Task: estimate the DFT-HSE06 result for BaCaMnO4 (No. 107) (at the lattice parameters of BaSrMnO4).
Answer: net magnetic moment 0.00 μB/atom

Q: What does DFT-r2SCAN give for AgCu2Al4 (No. 166) (at p = 2 GPa)?
A: The volume is 14.5 Å³/atom.

Q: What does SevenNet-0 (machine-learned potential) give for TaCuSi (No. 194) (at the lattice parameters of HfCuSi)?
A: The shear modulus (Hill average) is 24.71 GPa, the Young's modulus (Hill average) is 66.73 GPa, the elastic constant C11 is 97.46 GPa, the elastic constant C12 is 46.42 GPa, the elastic constant C13 is 71.90 GPa and the elastic constant C33 is 113.6 GPa.

Task: estimate the DFT-PBEsol result for HMnOCl (No. 36).
Answer: net magnetic moment 0.00 μB/atom

Q: What does DFT-r2SCAN give for Au2GaPb2 (No. 36) (uniaxially strained by -1.5% along [100])?
A: The lattice constant a is 4.255 Å, the lattice constant b is 13.69 Å, the lattice constant c is 8.848 Å, the density is 11.31 g/cm³, the mean distance to the nearest neighbour is 2.706 Å and the shortest distance from Ga to its first shell of neighbours is 2.581 Å.

Task: estimate the PET-MAD-S 1.6 (machine-learned potential) result for MoSi2-type Au2Al (No. 139).
Answer: shear modulus (Hill average) 27.49 GPa, Young's modulus (Hill average) 77.05 GPa and Poisson's ratio (Hill average) 0.402

Task: estimate the DFT-r2SCAN result for ordered Si0.5Ge0.4Sn0.1 (No. 44) (uniaxially strained by +2.4% along [001], zero transverse strain).
Answer: energy relative to the unstrained cell 5.259 meV/atom and uniaxial stress, positive in tension 3.227 GPa

Q: What does B3LYP give for β-InSe (P63/mmc) (+3.38% shear strain between [11-20] and [1-100])?
A: The calculated smallest direct gap is 1.523 eV.
Experimentally, InSe (P63/mmc) has a band gap of 1.34 eV (as the energy of the lowest free exciton, at 17 K, by optical absorption, on a single crystal).

Task: estimate the SCAN+rVV10 result for AgAlSnSe4 (No. 82).
Answer: calculated band gap 1.50 eV
Experimentally, AgAlSnSe4 (tetragonal) has a band gap of 1.85 eV.

Q: What does DFT (LDA) give for PbZn2O3 (No. 71)?
A: The bulk modulus is 156 GPa.

Task: estimate the optB88-vdW result for Sr2OsRhO6 (R-3).
Answer: density of states within about 0.2 eV of the Fermi level 0.317 states/eV per atom, spin polarisation near the Fermi level 42.76 % and largest spin moment on one atom 1.653 μB

Q: What does DFT-PBEsol give for Ta5W2 (C2/m)?
A: The density of states within about 0.2 eV of the Fermi level is 0.916 states/eV per atom, the shear modulus (Hill average) is 81.38 GPa, the Young's modulus (Hill average) is 218.7 GPa, the Poisson's ratio (Hill average) is 0.344, the longitudinal speed of sound in a polycrystal is 4.391 km/s and the transverse speed of sound in a polycrystal is 2.142 km/s.

Task: estimate the PBE0-1/3 result for Cs4Mg2Cd2Sb3As (No. 42) (at p = 1 GPa).
Answer: calculated smallest direct gap 2.062 eV

Task: estimate the HSE06+D3 result for TiN2O6F2 (No. 164).
Answer: calculated smallest direct gap 3.010 eV and hole mass (harmonic mean over directions) 2.000 m_e

Task: estimate the PET-OMat-S (machine-learned potential) result for Cd5HgSTe5 (No. 25) (remark: without LO-TO splitting).
Answer: highest zone-center phonon frequency 218 cm-1

Task: estimate the DFT-r2SCAN result for Ni7Sn (No. 187) (-3.6% (0001) biaxial strain, out-of-plane dimension fixed).
Answer: mean distance to the nearest neighbour 2.409 Å, shortest distance from Sn to its first shell of neighbours 2.455 Å and longest distance from Sn to its first shell of neighbours 2.547 Å